With r²SCAN, we obtain for Li7Mg2Ga7O16 [P2/m, #10] a volume of 8.8 Å3/atom.
In the lab, Al4CO4 (Cmc21) shows a volume of 12.46 Å³/atom (diffraction). Calculations on Al4CO4 [Cmc21, #36] with r²SCAN yield a volume of 12.4 Å3/atom.
Calculations on V3W3Si2 [R32, #155] with r²SCAN yield a volume of 13.7 Å3/atom.
Calculations on LiCaF3 [R3c] with r²SCAN yield a volume of 11.4 Å3/atom.
With r2SCAN+rVV10, we obtain for TlZrTe2 [R-3m] a volume of 30.1 Å3/atom.
With r²SCAN, we obtain for ThRu2P2 [I4/mmm] a volume of 17.0 Å3/atom.
With optB86b-vdW, we obtain for Ca2(O2)Cl2 [C2/m, #12] a volume of 19.3 Å3/atom.
With r2SCAN+rVV10, we obtain for Ba2Pt2SiI2 [I4/mmm, #139] a volume of 30.9 Å3/atom.
As measured, Rh2Sb (Pnma) has a volume of 15.89 Å³/atom (diffraction). Calculations on Rh2Sb [Pnma] with r²SCAN yield a volume of 16.1 Å3/atom.
With r2SCAN+rVV10, we obtain for AuHg [P-3m1, #164] a volume of 19.6 Å3/atom.
Calculations on RbYZnTe3 [R3m] with r2SCAN+rVV10 yield a volume of 34.0 Å3/atom.
Experiment gives K2TiF6 (P-3m1) a volume of 14.63 Å³/atom (diffraction). With r²SCAN, we obtain for K2TiF6 [P-3m1] a volume of 14.4 Å3/atom.
Experimentally, LaZn (Pm-3m) has a volume of 26.37 Å³/atom (diffraction). Calculations on CsCl-type LaZn [Pm-3m, #221] with r²SCAN yield a volume of 26.4 Å3/atom.
Calculations on TlCuS [P4/nmm, #129] with HSE06+D3 yield a volume of 19.7 Å3/atom.
With r²SCAN, we obtain for Ca2RhSi2 [C2/m, #12] a volume of 20.6 Å3/atom.
With GGA-PBE, we obtain for ScZr2Te6 [P-31m, #162] a volume of 31.8 Å3/atom.
With r2SCAN+rVV10, we obtain for KFe(CN)3 [Fm-3m, #225] a volume of 15.1 Å3/atom.
Calculations on Ac2PdAs2 [R3m, #160] with r²SCAN yield a volume of 27.8 Å3/atom.
With r²SCAN, we obtain for PmPdAs [P63/mmc, #194] a volume of 21.1 Å3/atom.
With r2SCAN+rVV10, we obtain for V2CP MAX phase a volume of 11.0 Å3/atom.
With r2SCAN+rVV10, we obtain for chalcopyrite LiAlTe2 a volume of 29.8 Å3/atom.
With r²SCAN, we obtain for Ca2MgZn2 [P4/mbm, #127] a volume of 25.4 Å3/atom.
With r²SCAN, we obtain for Y2CF2 [P-3m1, #164] a volume of 14.7 Å3/atom.
With r²SCAN, we obtain for Na3VO4 [P-43n, #218] a volume of 13.8 Å3/atom.